Computed values

1. WPdSi2 (P4/mmm): HSE06 calculated VBM–CBM gap 0.00 eV
2. Sr3Ag2Zn2P4 (P-3m1): PET-OMat-S (machine-learned potential) (remark: without LO-TO splitting) highest optical phonon frequency at Γ 281 cm⁻¹
3. CS₁₄ (R3̄m), 4.5 GPa: BEEF-vdW softest optical mode frequency at q = 0 (negative if unstable) 35.79 cm⁻¹
4. MgFePt2 (P4/mmm): PBEsol+SOC density of electronic states g(E) within roughly 0.4 eV on either side of the Fermi level 0.597 states/eV per atom, highest spin moment of any atom 3.020 μB, highest atom-resolved orbital moment mL in absolute value 0.048 μB
5. As₂SSe₂ (R3̄m), -3% (0001) biaxial strain: r²SCAN+D3(BJ) softest optical mode frequency at q = 0 (negative if unstable) 63.06 cm⁻¹
6. Mn₂CoGa (F4̄3m), +2.4% biaxial (111) strain at constant perpendicular cell length: LAK density of electronic states g(E) within roughly 0.2 eV on either side of the Fermi level 0.739 states/eV per atom, ⟨vF⟩ 3.092 10⁵ m/s, degree of spin polarisation around EF -48.72 %, highest spin moment of any atom 3.707 μB
7. Zr₂NbN₃ (Immm): r²SCAN+D3(BJ) volume per atom 11.5 Å³/atom
8. ordered Ba₀.₅Sr₀.₅ZrO₃ (Imm2), in the BaSrPb₂O₆ lattice: HSE06 (remark: without LO-TO splitting) highest optical phonon frequency at Γ 753 cm⁻¹
9. ZrCo₃Al₂ (P4/mmm): rVV10 (remark: doubtful: it includes the strain energy of another functional's geometry) heat of formation -0.46 eV per atom
10. Y4O4I3Br (Cm): SevenNet-0+D3(BJ) (machine-learned potential) (remark: without LO-TO splitting) highest optical phonon frequency at Γ 485 cm⁻¹
11. AuAsS₂ (Pm): PBE0 calculated VBM–CBM gap 1.69 eV
12. K2S (Pnma): r²SCAN+D4 softest optical mode frequency at q = 0 (negative if unstable) 45.18 cm⁻¹, orientationally averaged electronic relative permittivity εr,∞ 3.192, long-wavelength index of refraction (isotropic average) 1.786
13. CuAl₃P₂Se₂ (P4̄m2): r2SCAN mass per unit volume 3.591 g/cm3, average nearest-neighbour interatomic distance 2.384 angstrom, lattice parameter a 3.891 angstrom, cell length c 11.13 angstrom, average of the 4 shortest interatomic distances from the Al site 2.388 angstrom
14. HfRuRhGa (F4̄3m): PET-OMat-S (machine-learned potential) (remark: without LO-TO splitting) highest optical phonon frequency at Γ 202 cm⁻¹
15. AgMn2InTe4 (I-42m), +1.5% biaxial strain in the (001) plane: mBJ calculated Eg (direct) 1.775 eV
16. SrGeF6 (Fm-3m): WC calculated VBM–CBM gap 6.22 eV
17. ordered In₀.₅Ga₀.₅SbO₄ (P1̄): PBEsol CBM effective mass 0.21 mₑ
18. yttrium orthoaluminate (Imma): HSE06 softest optical mode frequency at q = 0 (negative if unstable) 112.5 cm⁻¹
19. YAlSbAsO₈ (I4̄m2): PBEsol heat of formation -2.01 eV per atom
20. ordered PtSe₀.₅S₀.₅ (Fmmm), uniaxial strain ∥ [100]: -1.5%: rev-vdW-DF2 softest optical mode frequency at q = 0 (negative if unstable) 60.90 cm⁻¹
21. TaMnFeSn (F4̄3m): LDA polycrystalline longitudinal sound velocity 5.738 km/s, vt (polycrystal) 3.160 km/s, elastic Debye temperature θD 439.5 K
22. CsClF₆ (R3̄m), uniaxial strain ∥ [112̄0]: +2%: r²SCAN+rVV10 calculated Eg (direct) 3.575 eV
23. ordered Cd₀.₈Zn₀.₂S (I4̄m2): PBEsol volume per atom 23.5 Å³/atom
24. cesium hexafluoroosmate(V) (R3̄m): SevenNet-l3i5 (machine-learned potential) heat of formation -2.22 eV per atom
25. calcium zirconate (R3̄c): TM volume per atom 13.2 Å³/atom [experiment: CaZrO3 (Pm-3m): volume = 12.99 Å³/atom (diffraction)]
26. YCuSeTe (R-3m), on the lattice of LaCuSeTe: MACE-MPA-0 (machine-learned potential) softest optical mode frequency at q = 0 (negative if unstable) 36.37 cm⁻¹
27. ordered ZrAuGa₀.₅Al₀.₅ (P6̄m2): PBEsol density of electronic states g(E) within roughly 0.2 eV on either side of the Fermi level 0.762 states/eV per atom, GH 59.00 GPa, E_Hill 154.8 GPa, c11 263.1 GPa, c12 99.24 GPa, c13 106.3 GPa
28. TiVW₂N₄ (Amm2): r2SCAN EPC constant λ 0.225, mean free path of electrons at 300 K 9.512 nm
29. TaNbGe (I4mm): PBEsol (remark: without LO-TO splitting) highest optical phonon frequency at Γ 213 cm⁻¹
30. wurtzite BeTe (P63mc), +1.5% biaxial strain in the (11-20) plane: GW (G0W0@r²SCAN) calculated Eg (direct) 3.874 eV [experiment: unstrained BeTe (F-43m): smallest direct gap = 4.1 eV (298 K)]
31. CaPN (P2₁/m): LDA volume per atom 15.9 Å³/atom
32. AuVS₂ (R3̄m): SevenNet-l3i5 (machine-learned potential) bulk modulus B 76 GPa